First-principles data

chalcopyrite CuGaTe2
functional: PBEsol
calculated Eg^dir: 0.348 eV
experiment: band gap = 1.23 eV (chalcopyrite)

2H-WTe2 (P6_3/mmc)
functional: optB88-vdW
calculated Eg^dir: 0.918 eV

Ca6N2PSb (P4/mmm), on the lattice of Ca6N2PAs
functional: PBE+D3(BJ)
calculated Eg^dir: 0.446 eV

BeZnSeTe (P3m1)
functional: HSE06@PBE
calculated Eg^dir: 2.091 eV

zincblende ZnO, uniaxial [111] strain of +3%
functional: GW (G0W0@LDA)
calculated Eg^dir: 2.065 eV
experiment: unstrained ZnO (zinc blende, F-43m): band gap = 3.27 eV

Mo2S3Se (R3m), (0001)-plane biaxial strain: -3%
functional: PBE+D3(BJ)
calculated Eg^dir: 1.668 eV

LiBeP (P4/nmm), lattice parameters set to LiBeAs values
functional: WC
calculated Eg^dir: 1.489 eV

RbAgCl2 (P4/mmm)
functional: PBEsol
calculated Eg^dir: 2.284 eV

CaBaHf2O6 (Amm2)
functional: PBEsol
calculated Eg^dir: 3.843 eV

GeSb2S2Te2, two-dimensional crystal
functional: HSE06@PBE
calculated Eg^dir: 0.613 eV

CuBr-IV
functional: GW (G0W0@PBEsol)
calculated Eg^dir: 1.756 eV
experiment: CuBr (cubic, F-43m): band gap = 2.94 eV (293 K)

w-BN (P63mc)
functional: LDA
calculated Eg^dir: 8.172 eV
experiment: BN (hexagonal (layered), P63/mmc): smallest direct gap = 6.42 eV (film, 300 K, photocurrent excitation spectroscopy)

W2Mo2S7Se (P3m1), 1 GPa
functional: HSE06@PBE
calculated Eg^dir: 1.710 eV

MgCdO2 (P3m1), lattice parameters set to MgZnO2 values
functional: r2SCAN
calculated Eg^dir: 1.404 eV

BAl2N3 (P3m1), 9 GPa
functional: HSE06@PBE
calculated Eg^dir: 5.457 eV

Mg2CdGe3O6 (Cm)
functional: HSE06@PBE
calculated Eg^dir: 2.977 eV